Simulation summary

PET-OMat-S (machine-learned potential) run on trigonal HgBe3S2Te2 in P3m1 (remark: without LO-TO splitting) finished: highest Γ-point phonon frequency = 598 cm^-1
GGA-PBEsol run on rhombohedral PdNi in R-3m finished: magnetic moment per atom = 0.54 μ_B/atom
GGA-PBEsol run on Y2Mn2S7 in Fd-3m, spins ferromagnetic finished: magnetic moment per atom = 0.55 μ_B/atom
r²SCAN run on wurtzite BN, +1.5% uniaxial strain along [0001] finished: cell volume per atom = 6.0 A^3/atom; vs expt.: unstrained BN (F-43m): volume = 5.91 Å³/atom (diffraction)